MACE-MPA-0 (machine-learned potential) run on W2Ni [I4/mcm] finished: C44 = 94.87 GPa, ν_VRH = 0.378, speed of sound (longitudinal, polycrystalline) = 4.566 km/s, polycrystalline transverse sound velocity = 2.022 km/s, ΘD (elastic) = 281.4 K
DFT-HSE06 run on Ag2 Rb2 Se4 Ti1 [C222] finished: calculated bandgap energy = 2.16 eV
DFT-PBEsol run on Ge1 Pd5 Pt1 Si2 [Amm2] finished: formation energy per atom = -0.68 eV atom⁻¹
optB88-vdW run on Ag3As11 [Cm], -2% biaxial strain in the (001) plane finished: calculated smallest valence-to-conduction band gap at the same k-point = 0.506 eV
PBEsol on HSE06 bands + SOC run on ordered Ge0.75Si0.25 [P-4m2], at 2 GPa (remark: doubtful) finished: direction-averaged μe at 300 K = 482.7 cm²/(V s), electron mobility (⊥ c, 300 K) = 424.5 cm²/(V s), μe along c at 300 K = 599.1 cm²/(V s), directionally averaged hole mobility at 300 K = 1779 cm²/(V s), μh,ab (300 K) = 1762 cm²/(V s), c-axis μp at 300 K = 1815 cm²/(V s); vs measured: Ge0.75Si0.25 (alloy, Fd-3m): electron mobility 370 cm²/(V s) (2.9e+16 carriers per cm³)
DFT-r2SCAN run on ordered MgS0.8Te0.2 [R3m] finished: formation energy per atom = -1.50 eV atom⁻¹
DFT-PBEsol run on Ba1 O8 Ti1 V2 [P-3m1] finished: effective mass of electrons = 1.03 m_0
DFT (LDA) run on Au2 Pt1 Zn3 [P4/mmm] (remark: doubtful: it includes the strain energy of another functional's geometry) finished: formation energy per atom = -0.32 eV atom⁻¹
EAM (force field) run on Au1 Cu1 Pt2 [P4/mmm] finished: V/N = 14.4 A^3/atom
DFT-r2SCAN run on delafossite AgInO2 [R-3m] finished: calculated bandgap energy = 0.73 eV; vs measured: band gap 1.9 eV (α, delafossite)
PBEsol+DMFT run on In1 Sn1 Ti6 [P-6m2] finished: largest paramagnetic-state d-shell local moment at long times = 0.234 μB, largest instantaneous d-shell magnetic moment = 1.690 μB, quasiparticle mass enhancement factor m*/mb = 1.263
vdW-DF-cx run on Ge1 Ir3 La2 [R-3m] (remark: doubtful: it includes the strain energy of another functional's geometry) finished: formation energy per atom = -0.77 eV atom⁻¹
DFT-PBEsol run on CuPN2 [I-42d], +2.25% uniaxial strain along [110], other dimensions held finished: calculated smallest valence-to-conduction band gap at the same k-point = 2.002 eV
N12 run on La1 Pt1 Si3 [I4mm] finished: formation energy per atom = -1.01 eV atom⁻¹
DFT-r2SCAN run on Li1 Pt1 Sc1 Sn1 [F-43m], +3% biaxial strain in the (001) plane, other dimensions held finished: average nearest-neighbour interatomic distance = 2.865 Å, smallest first-neighbour distance of scandium = 2.865 Å, maximum first-shell bond length around scandium = 2.865 Å
vdW-DF-cx run on ordered Sn0.375Ge0.625 [P-43m] finished: density of states within about 0.2 eV of the Fermi energy = 0.084 states/eV per atom
DFT-r2SCAN run on Cd1 Mg1 Se3 Te1 Zn2 [Cm] finished: frequency of the lowest Γ-point optical mode (negative values denote imaginary frequencies) = 56.40 1/cm, direction-averaged optical dielectric constant = 6.121, directionally averaged long-wavelength refractive index = 2.474
HSE12 run on Al1 Cu1 Pt2 [P4/mmm] finished: calculated bandgap energy = 0.00 eV
PET-OMat-S (machine-learned potential) run on Re1 Rh2 [Cmcm], at 2.5 GPa finished: V/N = 14.1 A^3/atom
AM05 run on As1 Bi1 Ca4 O1 [I4mm] finished: effective mass of electrons = 0.23 m_0
DFT-PBEsol run on Pb7 Si1 [R3m] finished: C33 = 54.35 GPa, C44 = 9.61 GPa, ν_VRH = 0.358, speed of sound (longitudinal, polycrystalline) = 2.405 km/s, polycrystalline transverse sound velocity = 1.129 km/s, ΘD (elastic) = 112.4 K
DFT-PBEsol run on Cd1 Cl3 Cs1 [P63/mmc] finished: V/N = 29.6 A^3/atom; vs measured: Cd1 Cl3 Cs1 (Pm-3m): volume 28.12 Å³/atom (diffraction)
DFT-HSE06 run on PdGeS4 [P2/m], on the lattice of PdGeSe4 finished: calculated bandgap energy = 1.05 eV
DFT-HSE06 run on Ag1 Cu2 Fr1 Se2 [C2/m], -2% biaxial strain in the (010) plane finished: calculated bandgap energy = 2.70 eV